First-principles data

LuF3 (space group No. 221), +1.2% uniaxial strain along [001] by DFT-PBEsol (remark: without LO-TO splitting) -> highest zone-center phonon 434 cm-1 [experiment: unstrained LuF3 (Pnma): highest zone-centre phonon = 528 cm⁻¹ (295 K, polarized Raman)]
CrOCl, 2D sheet, +0.5% uniaxial strain in its plane, at right angles to a shortest lattice vector by DFT-HSE06 -> electron affinity 4.3 eV